Simulation summary

Task: estimate the SCAN result for Al4 Cr3 (I4/mmm) ((001) in-plane biaxial strain of -1.6%).
Answer: density of electronic states g(E) within roughly 0.2 eV on either side of the Fermi level 0.323 states/eV per atom, spin polarization near E<sub>F</sub> -16.11 %, maximum site-projected spin moment 2.275 μB, ΔE vs. the undeformed cell 5.662 meV atom⁻¹ and average in-plane stress (tensile positive) -4.499 GPa

Task: estimate the rVV10 result for C<sub>2</sub>H<sub>8</sub>AtN (C2/m) (remark: without LO-TO splitting).
Answer: highest optical phonon frequency at Γ 3056 1/cm

Q: What does r²SCAN+D3(BJ) give for Br8 C10 (P2<sub>1</sub>/c)?
A: The calculated smallest direct gap is 2.080 eV.

Task: estimate the SevenNet-l3i5 (machine-learned potential) result for Ba2 F2 O2 Pt1 (I4/mmm).
Answer: isotropic shear modulus μ (Hill approximation) 34.97 GPa, Hill-averaged Young's modulus 92.04 GPa, elastic tensor component C<sub>11</sub> 152.9 GPa, elastic tensor component C<sub>12</sub> 90.72 GPa, elastic tensor component C<sub>13</sub> 45.00 GPa and elastic tensor component C<sub>33</sub> 110.2 GPa

Q: What does HSE06+D3 give for C<sub>6</sub>H<sub>6</sub>I<sub>2</sub>N<sub>2</sub>O (P-1)?
A: The a-axis lattice constant is 7.774 Å, the b is 7.850 Å, the cell parameter along the c axis is 8.197 Å, the mass per unit volume is 2.672 g/cm^3 and the mean nearest-neighbor separation is 1.299 Å.
In the lab, it shows a = 7.693, b = 7.741, c = 8.184 Å (293 K, X-ray diffraction, on the paper's own axes).

Q: What does DFT-r2SCAN give for Ag1 Ca1 O2 (P4/mmm)?
A: The formation energy from the elements is -1.7 eV atom⁻¹.

Task: estimate the WC result for As1 Co1 Ni1 (F-43m).
Answer: mean atomic volume 13 Å3/atom

Q: What does DFT-PBEsol give for Er1 Ir1 Si3 (I4mm)?
A: The mass per unit volume is 8.787 g/cm^3, the mean nearest-neighbor separation is 2.473 Å, the a-axis lattice constant is 4.137 Å, the cell parameter along the c axis is 9.797 Å and the ⟨d<sub>NN</sub>⟩ (Er site, 17-fold coordination) is 3.198 Å.

Task: estimate the DFT-PBEsol result for Co6 Fe1 Mn5 (C2/m) (remark: doubtful).
Answer: formation energy from the elements 0.0 eV atom⁻¹

Q: What does MACE-MPA-0 (machine-learned potential) give for Ge1 La1 N2 O2 Sc1 (P3m1) (remark: without LO-TO splitting)?
A: The highest optical phonon frequency at Γ is 948 1/cm.

Q: What does BEEF-vdW give for Al1 Co1 Ru1 W1 (Pmmm)?
A: The magnetic moment is 0.4 μB per atom.

Task: estimate the MACE-MPA-0 (machine-learned potential) result for Sc4AuCu2Ga (R-3m).
Answer: isotropic shear modulus μ (Hill approximation) 43.11 GPa, Hill-averaged Young's modulus 109.3 GPa, elastic tensor component C<sub>11</sub> 144.9 GPa, elastic tensor component C<sub>12</sub> 50.39 GPa, elastic tensor component C<sub>13</sub> 42.43 GPa and elastic tensor component C<sub>33</sub> 144.7 GPa

Q: What does EAM (force field) give for Fe1 Mo1 Ti6 (I4/mmm) (under uniaxial strain of +0.75% in the [001] direction)?
A: The mean atomic volume is 16 Å3/atom.

Q: What does HLE17 give for C6 Ge1 Si5 (P-4m2) (with the lattice vectors of SnSi<sub>5</sub>C<sub>6</sub>)?
A: The calculated smallest direct gap is 2.303 eV.

Task: estimate the PBEsol+D3(BJ) result for phenacite-type trigermanium tetranitride (remark: doubtful).
Answer: hole effective mass (harmonic mean over directions) 7.274 m0

Q: What does DFT-PBEsol give for HfTiSi (P4/nmm)?
A: The formation energy from the elements is -0.8 eV atom⁻¹.

Task: estimate the DFT-PBEsol result for HfO2 (P42/nmc) (+1.6% uniaxial strain along [110]) (remark: doubtful: the result may have an error that comes from the set-up or the analysis).
Answer: average electron effective mass 0.78 m0

Task: estimate the DFT-PBEsol result for aluminium diboride (P6/mmm) (+1.2% [11-20]/[1-100] shear strain).
Answer: density of electronic states g(E) within roughly 0.2 eV on either side of the Fermi level 0.124 states/eV per atom, ΔE vs. the undeformed cell 0.954 meV atom⁻¹ and τ<sub>shear</sub> 2.937 GPa

Q: What does DFT-PBEsol give for Sr4CuAuSb2 (P4/mmm)?
A: The elastic tensor component C<sub>33</sub> is 80.31 GPa, the elastic tensor component C<sub>44</sub> is 21.60 GPa, the Voigt-Reuss-Hill Poisson ratio ν<sub>VRH</sub> is 0.247, the longitudinal acoustic velocity (polycrystalline average) is 3.483 km s⁻¹, the aggregate shear-wave velocity V<sub>S</sub> is 2.018 km s⁻¹ and the Debye temperature from elastic constants is 216.7 K.

Task: estimate the PET-OMAD-S (machine-learned potential) result for Au4 Ti1 (I4/m).
Answer: formation energy from the elements -0.3 eV atom⁻¹

Task: estimate the DFT (LDA) result for B4 Fe2 Mo1 (Immm).
Answer: density of electronic states g(E) within roughly 0.2 eV on either side of the Fermi level 0.561 states/eV per atom, spin polarization near E<sub>F</sub> -47.99 % and maximum site-projected spin moment 0.602 μB

Task: estimate the DFT-HSE06 result for AgAlSe2 (P-4m2) (+3% biaxial strain in the (001) plane, other dimensions held).
Answer: strong-absorption onset (α = 10 μm⁻¹) 3.526 eV, R at 589 nm 17.87 %, 589 nm refractive index 2.459, optical extinction coefficient at a wavelength of 589 nm 0.109, 193 nm refractive index 2.286 and optical extinction coefficient at a wavelength of 193 nm 1.491
In the lab, unstrained AgAlSe2 (chalcopyrite, I-42d) shows a refractive index of 2.47.

Q: What does DFT-PBEsol give for 3R-copper indium oxide (+1.5% [1-100]/[11-20] shear strain)?
A: The calculated bandgap energy is 0.4 eV.

Q: What does SCAN+rVV10 give for Sc2 Se2 Te1 (Immm) ((001) in-plane biaxial strain of +1%) (remark: doubtful)?
A: The average electron effective mass is 0.56 m0.